Calculated properties

[DFT-r2SCAN] Mn5Co3As2 (space group P42/mmc): density = 7.35 g/cm³, cohesive energy = 3.87 eV/atom, states at Fermi level = 0.24 per eV per atom
[DFT-r2SCAN] VFe₂Si (space group Fm-3m, no. 225): largest atomic moment = 1.45 μB, magnetisation = 0.00 T, size of the spin polarisation at Fermi level = 0.0 %, lead of parallel spins over the best other order = -98 meV per magnetic atom
[r²SCAN+rVV10] ZrI4 (space group C2/c): energy of formation = -1.06 eV/atom; vs experimental value: ZrI4 (phase not stated): formation enthalpy -115.1 kcal/mol (single crystal, 298.15 K)
[r²SCAN+rVV10] SbO₂F (space group P2₁/c, no. 14): energy of formation = -1.79 eV/atom
[DFT-r2SCAN] PtCoBa₂O₆ (space group P-3m1, no. 164) (remark: the magnetic order is undecided): net moment = 0.10 μB/atom
[DFT-r2SCAN] SrNaP (space group P6₃/mmc, no. 194): energy of formation = -0.90 eV/atom
[DFT-r2SCAN] NaNiO (space group I4/mmm): computed band gap = 0.00 eV
[r²SCAN+U] BaFe5O7 (space group P1): net moment = 0.31 μB/atom
[r²SCAN+rVV10] FeO(OH)·2H₂O (space group P2₁, no. 4): volume = 8.3 Å³/atom
[PBEsol+DMFT at 600 K with a fixed double counting] MnCuAl5 (space group Cmc21), double counting: fixed, kelvin: 600: magnetic ions' share of the states at the poorer edge of the gap by DMFT, taken as 0 if there is no gap or a wide band sets it = 0.0 %, mean lasting moment of the Mn atoms by DMFT = 0.8 μB
[DFT-r2SCAN] PtMg₃O₅ (space group C2/m, no. 12): computed band gap = 2.59 eV
[PBEsol+DMFT at 600 K with U = 12 eV] lithium nickel oxide (LiNiO₂) (space group P2₁/c, no. 14), u: 12.0, double counting: following, kelvin: 600: magnetic ions' share of the states at the poorer edge of the gap by DMFT, taken as 0 if there is no gap or a wide band sets it = 0.0 %
[r²SCAN+rVV10] MnCsH₃ (space group P6₃/mmc, no. 194): energy of formation = -0.17 eV/atom
[DFT-r2SCAN] Mn₂Ti (space group Fd-3m, no. 227), nonmagnetic calculation: volume = 12.4 Å³/atom; vs experimental value: Mn2Ti (P63/mmc): volume 13.27 Å³/atom (diffraction)
[r²SCAN+U] ferric oxide (Fe₂O₃) (space group Cm, no. 8): volume = 11.1 Å³/atom; vs experimental value: Fe2O3 (R-3c): volume 10.06 Å³/atom (diffraction)
[HSE06 with spin-orbit coupling] Hg₃S₂F₂ (space group I2₁3, no. 199): excess of the least direct gap over the band gap by HSE06 with spin-orbit coupling = 0.18 eV, narrowing of HSE06's band gap by spin-orbit coupling = 0.02 eV
[r²SCAN+rVV10] Sn₂AcBr₇ (space group Cc, no. 9): volume = 32.0 Å³/atom
[r²SCAN+U+rVV10] MnLi₂Cl₅ (space group I4/m, no. 87): energy of formation = -1.54 eV/atom
[r²SCAN+rVV10] Sr2NbMoO6 (space group P63/mmc): largest atomic moment = 1.02 μB, magnetisation = 0.00 T, lead of parallel spins over the best other order = -109 meV per magnetic atom
[r²SCAN+U] CuMnVO6 (space group P21/m): density = 4.12 g/cm³, energy above competing phases = 143 meV/atom
[r²SCAN+U] MnNiF₆ (space group Fm-3m, no. 225): largest atomic moment = 2.58 μB, magnetisation = 0.54 T, lead of parallel spins over the best other order = 30.9 meV per magnetic atom; vs experimental value: MnNiF6 (LiSbF6 type, R-3): saturation moment per atom 0.569 μB (4.2 K, magnetization vs 1/H)
[DFT-PBE] FeAu3Zn2 (space group P-3m1): volume = 15.9 Å³/atom
[DFT-r2SCAN] niobium carbide (NbC) (space group P6₃/mmc, no. 194): density = 7.57 g/cm³, cohesive energy = 7.58 eV/atom, states at Fermi level = 0.23 per eV per atom; vs experimental value: NbC (cubic, Fm-3m): cohesive energy 8.17 eV per atom (atomization energy from thermochemical data at 298 K); NbC (face-centred cubic, Fm-3m): density 7.82 g/cm³
[DFT-PBE] ZnBaLiNaAs₂ (space group C2/m, no. 12), nonmagnetic calculation: density = 4.13 g/cm³, cohesive energy = 2.63 eV/atom